Computed values

LaFeO₃ (Imma), at 3 gigapascals / GGA-PBEsol / spin polarization near the Fermi level: -60.34 % / largest local magnetic moment (spin contribution): 2.495 μ_B / ΔH relative to R3̄c: 0.070 meV atom⁻¹ [measured: LaFeO3 (orthorhombic perovskite, Pnma) at ambient pressure: ordered moment = 4.6 μB (for Fe)]
FeBr₂, 2D slab / GGA-PBEsol / spin polarization near the Fermi level: -100 % / largest local magnetic moment (spin contribution): 3.499 μ_B
Mn₂Co₂N (Cmmm) / GGA-PBE (remark: doubtful) / spin polarization near the Fermi level: 28.80 %
Ba3Ru2O7 (I4/mmm), +2% uniaxial strain along [001] / DFT-LDA / spin polarization near the Fermi level: -0.29 %
SrCoNO₂ (P4/mmm), +2.4% [110] uniaxial strain / WC (remark: doubtful) / spin polarization near the Fermi level: -45.95 %
Fe₃Ni₂ (C2/m) / GGA-PBEsol (remark: doubtful) / spin polarization near the Fermi level: -43.43 %
cubic SrVO₃ / DFT-LDA (remark: doubtful) / spin polarization near the Fermi level: 8.14 % / largest local magnetic moment (spin contribution): 0.214 μ_B
CoAl (R-3m), -2% biaxial strain in the (0001) plane / GGA-PBEsol (remark: doubtful) / spin polarization near the Fermi level: -5.80 %